DFT results

## YAlN2 (I41/amd)
GGA-PBEsol results
density: 5.096 g/cm³
mean distance to the nearest neighbour: 2.041 Å
lattice constant a: 4.684 Å
lattice constant c: 8.549 Å
mean distance from the Al site to its 6 nearest neighbours: 2.215 Å

## Ga2Al2SiO8 (C2/m)
r2SCAN meta-GGA results
remark: doubtful
hole mass (harmonic mean over directions): 4.168 m_e

## RuO2 (P42/mnm), -2.4% biaxial strain in the (001) plane
GFN1-xTB (tight binding) results
volume: 10.2 Å³ per atom
experimental value: unstrained RuO2 (P42/mnm): volume 10.46 Å³/atom (diffraction)

## tetragonal Sr₂PbSnO₆ (#123)
SevenNet-l3i5 (machine-learned potential) results
bulk modulus: 119 GPa